DFT results

At the DFT-PBE level, MgC2O4 in P21/c shows a volume of 10.8 A^3/atom.

According to r2SCAN+rVV10, K<sub>2</sub>SbAs<sub>3</sub>Te<sub>2</sub> in P-1 has a volume of 32.6 A^3/atom.

According to r2SCAN+U, MnCoF<sub>6</sub> in P-1 has a volume of 12.1 A^3/atom.

According to DFT (r2SCAN), Cu<sub>3</sub>La<sub>2</sub>Sr<sub>2</sub>O<sub>10</sub> in I4/mmm has a volume of 12.0 A^3/atom.

Measurements on PtCs2Cl6 (Fm-3m) find a volume of 29.35 Å³/atom (diffraction). According to r2SCAN+rVV10, vacancy-ordered double perovskite PtCs<sub>2</sub>Cl<sub>6</sub> in Fm-3m has a volume of 28.9 A^3/atom.

At the DFT (r2SCAN) level, In<sub>2</sub>Mg<sub>2</sub>Se<sub>5</sub> in C2 shows a volume of 28.5 A^3/atom.

According to r2SCAN+rVV10, HgP2N4 in Ama2 has a volume of 11.3 A^3/atom.

According to DFT (r2SCAN), AlSc<sub>2</sub>B<sub>2</sub> in Cmmm has a volume of 13.5 A^3/atom.